Simulation summary

r²SCAN gives tetragonal CoNi<sub>12</sub>Ga<sub>2</sub>Sb (P4/mmm) a density of 9.38 g/cm³, an energy above competing phases of 15 meV/atom, a cohesive energy of 4.46 eV/atom and a states at Fermi level of 0.64 per eV per atom.

r²SCAN gives trigonal HfCu<sub>2</sub>P<sub>2</sub> (P-3m1) a formation energy of -0.71 eV per atom.

r²SCAN+rVV10 gives Ba3Sc4O9 (R-3) a formation energy of -3.59 eV per atom.

r²SCAN+U predicts that rutile MoO2 (P42/mnm) has a volume of 11.6 Å³ per atom. Experiment gives MoO2 (P42/mnm) a volume of 11.02 Å³/atom (diffraction).

r²SCAN gives rhombohedral Mg<sub>3</sub>Ga<sub>2</sub>Te<sub>4</sub>O<sub>18</sub>(01-12) surface (R32) a surface energy of 1.11 J/m².

r²SCAN+U predicts that tetragonal NiAs<sub>2</sub>O<sub>4</sub> (P4<sub>2</sub>/mbc) has a largest atomic moment of 1.70 μB, a magnetisation of 0.00 T and a lead of parallel spins over the best other order of -7 meV per magnetic atom.

r²SCAN gives tetragonal YSn<sub>4</sub>(101) surface (I4/m) a work function of 4.24 eV.

r²SCAN+rVV10 predicts that monoclinic GeNb<sub>2</sub>Te<sub>2</sub>Se<sub>2</sub> (P2<sub>1</sub>/c) has a magnetic moment of 0.00 μB per atom.